DFT results

With r2SCAN, we obtain for Co5 Lu1 (space group P6/mmm) a crystallographic density Dx of 9.710 g/cm³, an average nearest-neighbour interatomic distance of 2.477 Å, an a-axis length of 4.866 Å, a unit-cell parameter c of 3.917 Å and an avg. 1NN shell distance (Co site) of 2.418 Å.
Calculations on Mn1 Ni1 Sn1 (space group F-43m) with PBEsol+DMFT yield a highest long-lived on-site d-electron moment in the paramagnetic (PM) phase of 3.471 μ_B and a largest instantaneous d-shell moment m_inst of 3.644 μ_B.
With TASK, we obtain for Sb2Si3S9 (space group P63/m) a theoretical Eg of 2.94 eV.
With r2SCAN, we obtain for ZrGeSi2O8 (space group P3) (remark: doubtful) a directionally averaged hole effective mass (harmonic mean) of 2.584 m₀.
Calculations on cesium tetrafluoromanganate(II) (Cs2MnF4) (space group I4/mmm) with r2SCAN+rVV10 (remark: not the ground state) yield an atomic volume of 19.2 Å³/atom.
With r2SCAN, we obtain for BaSrAgBi (space group F-43m) (-2% biaxial strain in the (111) plane) a strain energy of 5.298 meV/atom and an average in-plane stress (σxx + σyy)/2 (tensile > 0) of -1.160 GPa.
With PBEsol, we obtain for In5 Zn1 Zr4 (space group P4/mmm) an atomic volume of 20.9 Å³/atom.
Calculations on La5 Pb3 Zn1 (space group P6_3/mcm) (biaxial ε∥ = +1.6%, (0001) plane) with HSE12 yield a DOS near EF (about ±0.4 eV) of 0.740 states/eV per atom.
Calculations on Al4 Pt2 Ti1 W1 (space group Pmm2) (ε_biax = -3% in the (001) plane, all other strains zero) with PBEsol yield a theoretical Eg of 0.00 eV.
With PET-OMAD-S (machine-learned potential), we obtain for Ag2 Mg1 S1 Sn1 Te3 (space group Cc) (remark: without LO-TO splitting) a highest phonon wavenumber at q = 0 (without LO–TO splitting) of 331 cm-1.
With PBEsol, we obtain for Cs1 O8 Sb2 Ta1 (space group C2/m) an atomic volume of 19.5 Å³/atom.
With PET-OMat-S (machine-learned potential), we obtain for Au1 Dy1 Pd4 (space group F-43m) a VRH shear modulus G of 49.03 GPa, an E_Hill of 131.0 GPa, a stiffness matrix element C11 of 184.8 GPa, a stiffness matrix element C12 of 107.2 GPa, a stiffness matrix element C44 of 57.33 GPa and a ν (Hill average) of 0.336.
With r2SCAN, we obtain for Al2 As1 Bi1 H2 Rb2 (space group Pm) ([010] axis strained uniaxially by -0.8%) a strain energy of 0.321 meV/atom and an axial stress under uniaxial loading (tensile positive) of -0.464 GPa.
Calculations on Mg4Sn3GeAs8 (space group P1) with mBEEF yield a directionally averaged hole effective mass (harmonic mean) of 0.260 m₀.
With HSE06, we obtain for A15 Nb3Sn (space group Pm-3n) an atomic volume of 18.5 Å³/atom. As measured, Nb3Sn (Pm-3n) has a volume of 18.49 Å³/atom (diffraction).
Calculations on O8 Pb2 Si3 (space group C2/m) with HSE06 yield a theoretical Eg (direct) of 4.879 eV.
With CHGNet 0.3.0 (machine-learned potential), we obtain for Cu4 Hf1 Si4 Ti2 (space group Imm2) (biaxial ε∥ = -0.5%, (010) plane) an atomic volume of 14.0 Å³/atom.
With PBEsol, we obtain for Fe2 La9 Sn3 (space group P-3m1) a formation energy of -0.44 eV atom⁻¹.
With PET-OMat-S (machine-learned potential), we obtain for Cu9 Ni1 Pt2 (space group Cmmm) a B0 of 161 GPa.
Calculations on S1 Se4 Sn6 Te1 (space group P3m1) with PET-OMat-S (machine-learned potential) yield a B0 of 32 GPa.
With r2SCAN+SOC, we obtain for Ir4 Mg3 Nb1 (space group I4/mmm) an atomic volume of 15.1 Å³/atom.
With MS2, we obtain for W5Mo7 (space group P2/m) (+2% biaxial strain in the (001) plane, other dimensions held) (remark: doubtful) a DOS near EF (about ±0.4 eV) of 0.542 states/eV per atom.
Calculations on Cd1 Cu1 O4 Zn2 (space group P2/m) with AM05 yield a theoretical Eg of 0.00 eV.
With PBEsol, we obtain for Ta1 Ti1 (space group Pmmn) a Debye temperature ΘD from the average sound velocity of 254.9 K.